First-principles data

With DFT-r2SCAN, we obtain for Bi$_6$FeNb$_3$O$_{18}$ (space group P1, No. 1) an atomic volume of 13.7 Å³ per atom.

Calculations on YNbGe (space group P4/nmm, No. 129) with DFT-r2SCAN yield an elongation of the equilibrium crystal shape of 1, a degree of flatness of the equilibrium particle shape of 1.64, a Wulff area fraction of the main facet family of 35.5 %, an average surface energy γ$_{avg}$ of the Wulff particle of 1.45 J m⁻², an E$_f$ of a 5 nm nanoparticle of -0.499 eV per atom and an ECS sphericity of 0.90.

Calculations on Th$_2$FeAl$_4$Ge$_2$ (space group I4/mmm, No. 139) with DFT-r2SCAN yield a ΔE for the lowest-energy site swap of two unlike atoms of 1.04 eV.

With r2SCAN+rVV10, we obtain for the (101) face of Ag$_2$MgGeTe$_4$ (space group I-4, No. 82) a γ$_{surf}$ of 0.41 J m⁻².

Calculations on a Zn$_{\mathrm{i}}$ center in Hf$_3$ZnN (space group Cmcm, No. 63) with DFT-r2SCAN yield a binding energy of an extra zinc atom to the host lattice of -2.83 eV, an insertion voltage for a single Zn atom of -1.41 V, an excess volume of the cell with one added Zn atom over the pristine cell of 18.3 Å3 and a change in total cell magnetisation on addition of one zinc atom of 0.00 μ_B.

Calculations on NaBa$_2$Ta$_3$O$_9$ (space group P-3m1, No. 164) with DFT-HSE06 yield a calculated band gap E$_g$ of 0.00 eV.

Calculations on β-HfMo$_2$O$_8$ (space group C2/c, No. 15) with G0W0 from r2SCAN yield a calculated E$_g$,dir − E$_g$ (G0W0, no excitonic effects) of 0.10 eV.

With DFT-r2SCAN, we obtain for the (10-10) face of MoSn$_2$ (space group P6$_2$22, No. 180) a WF of 4.32 eV.

With DFT-r2SCAN, we obtain for an isolated Ge solute atom in ZrAl$_4$C$_4$ (space group P-3m1, No. 164) a C-site substitutional solution enthalpy of Ge of 1.69 eV, a solution energy of Ge on the C site at saturation of 1.69 eV and a Ge_C defect relaxation volume ΔV$_{rel}$ of 15.5 Å3.

With r2SCAN with independent particles and G0W0's gap, we obtain for beta-TaON (space group P2$_1$/c, No. 14) (gap: G0W0, wavelength: 589, thickness: 500) a spread of the absorption onset energy E$_{onset}$ between polarisations of 0.21 eV, an absorption coefficient at 589 nm of 0.00 per μm, a theoretical maximum solar cell efficiency for a film 500 nm thick of 2.0 %, an ε$_∞$ (IPA) of 7.27 and an Abbe coefficient of 15.4.

Calculations on ThSc$_2$Fe$_9$ (space group R-3m, No. 166) with DFT-r2SCAN yield a modulus of elasticity in shear of 62 GPa and an E-modulus of 160 GPa.

Calculations on the (301) face of Ru$_2$TaGe (space group I4/mmm, No. 139) with r2SCAN+rVV10 yield a γ$_{surf}$ of 1.95 J m⁻².

Calculations on YFe2GaC (space group Cmcm) with DFT-PBEsol yield a B$_0$ of 148 GPa.

Calculations on In$_2$GeSe (space group I-42d, No. 122) with mBJ yield a calculated minimum direct gap minus fundamental gap with the modified Becke–Johnson potential of 0.00 eV.

Calculations on Hg$_{19}$As$_{10}$Br$_{18}$ (space group P-1, No. 2) with DFT-HSE06 yield a calculated band gap E$_g$ of 1.78 eV.

With BEEF-vdW, on RPBE's structures, we obtain for the (001) face of Zr$_4$BN (space group P2/m, No. 10) a BEEF-vdW hydrogen adsorption energy E$_{ads}$ of -1.31 eV, an OH adsorption energy (BEEF-vdW) of -2.87 eV and a ΔΔE_ads(H − OH) from DFT with BEEF-vdW of 1.56 eV.

Calculations on the (100) face of Mg$_3$NiO$_4$ (space group Pm-3m, No. 221) with r2SCAN+U yield an adsorption energy E$_{ads}$ of H$_2$O on a surface metal or metalloid cation of -0.63 eV, an adsorption energy E$_{ads}$ of NH$_3$ on a surface metal or metalloid cation of -0.63 eV and an E$_{ads}$(H$_2$O) − E$_{ads}$(NH$_3$) on a metal or metalloid ion of -0.01 eV.

Calculations on OsSi$_2$ (space group Cmce, No. 64) with the study of doping limits (r2SCAN, against HSE06's band edges) yield a CBM energy minus n-type Fermi-level pinning energy of -0.04 eV, a Fermi-level limit for hole doping, measured upward from the top of the valence band of -0.51 eV and a lower of the n-type and p-type doping limits of -0.51 eV.

Calculations on UTaC$_2$ (space group R-3m, No. 166) (NSP calculation) with DFT-r2SCAN yield a formation energy from the elements of -0.57 eV per atom.

Calculations on Tc$_2$N (space group P6$_3$/mmc, No. 194) with DFT-r2SCAN yield a formation energy from the elements of -0.21 eV per atom.

With r2SCAN+U, we obtain for the (100) face of rock-salt MnO (on: cation) an adsorption energy E$_{ads}$ of H$_2$O on a surface metal or metalloid cation of -0.53 eV, an adsorption energy E$_{ads}$ of NH$_3$ on a surface metal or metalloid cation of -0.54 eV and an E$_{ads}$(H$_2$O) − E$_{ads}$(NH$_3$) on a metal or metalloid ion of 0.01 eV.

With r2SCAN+rVV10, we obtain for YbIn$_2$ (space group P6$_3$/mmc, No. 194) a formation energy from the elements of -0.59 eV per atom.

With DD-r2SCANH with spin-orbit coupling, we obtain for HgIn$_2$Te$_4$ (space group I-42m, No. 121) a calculated band gap E$_g$ of 1.05 eV. When HgIn2Te4 (I-42m) is measured, the band gap is 0.9 eV (defect stannite, single crystal, 300 K, direct, E perpendicular to c, electroreflectance).

With DFT-r2SCAN, we obtain for V$_4$GaC$_2$ (space group P6$_3$/mmc, No. 194) a D$_{calc}$ of 6.24 g cm⁻³, an energy relative to competing phases of -1 meV atom⁻¹, a crystal binding energy relative to isolated atoms of 5.83 eV per atom and a N(E$_F$) of 0.46 per eV per atom.

With DFT-r2SCAN, we obtain for Ag$_2$CuAsS$_4$ (space group I-4, No. 82) a formation energy from the elements of -0.19 eV per atom.

With r2SCAN+rVV10, we obtain for Sr$_2$CuO$_3$ (space group Immm, No. 71) a B$_0$ of 112 GPa.

Calculations on Ba$_{16}$ZrSn$_7$O$_{32}$ (space group C2/m, No. 12) with r2SCANh yield a formation energy from the elements of -2.71 eV per atom.

With the study of doping limits (r2SCAN+rVV10, against HSE06's band edges), we obtain for HfSe$_2$S (space group P2$_1$/m, No. 11) a CBM energy minus n-type Fermi-level pinning energy of -0.92 eV and a Fermi-level limit for hole doping, measured upward from the top of the valence band of -0.47 eV.

Calculations on SrUO3 (space group Pnma) with DFT-r2SCAN yield an elongation of the equilibrium crystal shape of 1, a degree of flatness of the equilibrium particle shape of 1.004, an average surface energy γ$_{avg}$ of the Wulff particle of 0.78 J m⁻² and an E$_f$ of a 5 nm nanoparticle of -3.314 eV per atom.

With DFT-r2SCAN, we obtain for hexagonal MnAs a B$_0$ of 69 GPa. In experiments on MnAs (P63/mmc), the bulk modulus is 28.8 GPa (single crystal, Reuss value from compliances measured by Dörfler and Bärner).

With DFT-HSE06, we obtain for ScTaO$_4$ (space group C2/m, No. 12) a calculated band gap E$_g$ of 5.70 eV.

Calculations on the (11-21) face of Er$_2$CoGa$_3$ (space group P6$_3$/mmc, No. 194) with DFT-r2SCAN yield a WF of 3.65 eV.